Simulation summary

When NZr (Fm-3m) is measured, the shear modulus is 159 GPa (NaCl type), the Young's modulus is 510 GPa (fcc), the C11 is 471 GPa (295 K, neutron scattering), the C12 is 88 GPa (rock salt), the C44 is 138 GPa (295 K, neutron scattering) and the Poisson's ratio is 0.26. CHGNet 0.3.0 (machine-learned potential) gives rocksalt NZr a shear modulus (Hill average) of 48.02 GPa, a Young's modulus (Hill average) of 134.3 GPa, an elastic constant C11 of 289.9 GPa, an elastic constant C12 of 185.0 GPa, an elastic constant C44 of 45.30 GPa and a Poisson's ratio (Hill average) of 0.398. LAK gives AlInO3 (Imma, No. 74) (remark: doubtful: it includes the strain energy of another functional's geometry) a formation energy of -2.57 eV per atom. optB88-vdW gives Mo4Se5Te3 (Cm) a mean electron effective mass of 0.91 electron masses. PBE+D3(BJ) gives ordered WS1.25Se0.75 (Pm, No. 6) (+2% (001) biaxial strain) a computed band gap of 0.72 eV. DFT (r2SCAN) gives Co4Ga2O7 (P63/mmc, No. 194) a net magnetic moment of 0.00 μB per atom. DFT (PBE) gives BiFeLa2O6 (R-3, No. 148) (uniaxial [1-100] strain of +1.6%) a net magnetic moment of 0.50 μB per atom. DFT (PBE) predicts that TeZn (+3% strain along the [110] axis, no transverse cell relaxation) has a mean distance to the nearest neighbour of 2.691 Å, a shortest distance from Zn to its first shell of neighbours of 2.691 Å and a longest distance from Zn to its first shell of neighbours of 2.716 Å. DFT (LDA) gives tetragonal O2Zr (-4.5% (100) biaxial strain) a mean electron effective mass of 0.74 electron masses.